Computed values

Within DFT-PBEsol, ordered ZnS₀.₂₅Se₀.₇₅ (space group Amm2) is found to have a volume of 22 Å^3/atom.
Within DFT-r2SCAN, Hg₂Be₃Se₃Te₂ (space group Cm) (ε_[010] = +2%, uniaxial) is found to have a volume of 24 Å^3/atom.
Within DFT-HSE06, zinc(II) selenide (space group R3m) is found to have a volume of 23 Å^3/atom. Measurements on ZnSe (F-43m) find a volume of 22.76 Å³/atom (diffraction).
Within DFT-PBEsol, Mg3Sn2S2Te3 (space group R3m) is found to have a volume of 25 Å^3/atom.
Within r²SCAN+D3(BJ), C₃H₆N₈ (space group P-1) (at a pressure of 3 GPa) is found to have a volume of 8 Å^3/atom. Experiment gives C3H6N8 (P-1) at ambient pressure a volume of 8.57 Å³/atom (150 K, diffraction).
dihafnium sulfide (space group P6₃/mmc) (ε_[1-100] = -0.8%, uniaxial) was studied in DFT-r2SCAN, where its volume equals 19 Å^3/atom.
Within DFT-PBEsol, ordered BaSb₁.₅As₀.₅P (space group P1) is found to have a volume of 30 Å^3/atom.
Within r²SCAN+rVV10, Ni11Si5 (space group Pm-3m) is found to have a volume of 10 Å^3/atom.
Within optPBE-vdW, CoPt₄Ni₂Cu (space group P4mm) is found to have a volume of 14 Å^3/atom.
NaScAs₂O₇ (space group C2) ((001) in-plane biaxial strain of +2%) was studied in DFT-r2SCAN, where its volume equals 13 Å^3/atom.
ordered Ga₀.₅Al₀.₅As₀.₅Sb₀.₅ (space group Pmc2₁) was studied in WC, where its volume equals 26 Å^3/atom.
La₂Ni₄CuSi₃ (space group P-4m2) was studied in DFT-PBEsol, where its volume equals 16 Å^3/atom.
zircon-type scandium vanadate ((110) in-plane biaxial strain of -3%) was studied in DFT-HSE06, where its volume equals 11 Å^3/atom. Experiment gives unstrained ScVO4 (I41/amd) a volume of 11.72 Å³/atom (diffraction).
Within SevenNet-0 (machine-learned potential), CdGa₄As₄Se (space group Cm) is found to have a volume of 25 Å^3/atom.
Within DFT-PBEsol, Na2Al2As3 (space group P21/c) (+2.4% biaxial strain in the (010) plane) is found to have a volume of 23 Å^3/atom. When unstrained Na2Al2As3 (P21/c) is measured, the volume is 22.70 Å³/atom (diffraction).
TiAuNiGa (space group F-43m) was studied in LAK, where its volume equals 15 Å^3/atom.
Within DFT-PBEsol, HfNi₆Zn (space group P-6m2) is found to have a volume of 12 Å^3/atom.
Within PBE0, IrAuS₄ (space group P2/m) is found to have a volume of 19 Å^3/atom.
gamma-cesium lead triiodide ((001) in-plane biaxial strain of -0.75%) was studied in SevenNet-0 (machine-learned potential), where its volume equals 49 Å^3/atom. Experimentally, unstrained CsPbI3 (Pnma) has a volume of 47.46 Å³/atom (295 K, diffraction).
Ge₆SiC (space group P3m1) ((0001) in-plane biaxial strain of -2.4%) was studied in DFT-r2SCAN, where its volume equals 19 Å^3/atom.
ordered HgSe₀.₁₂₅Te₀.₈₇₅ (space group Pmm2) was studied in Stillinger-Weber (force field), where its volume equals 33 Å^3/atom.
Within SevenNet-0 (machine-learned potential), IrMoO₅ (space group Amm2) (at a pressure of 2 GPa) is found to have a volume of 14 Å^3/atom.
Na2AuGaF6 (space group C2/m) was studied in DFT-PBEsol, where its volume equals 15 Å^3/atom.
Nb₂Ir₃Zn (space group P4/mmm) was studied in DFT-PBEsol, where its volume equals 15 Å^3/atom.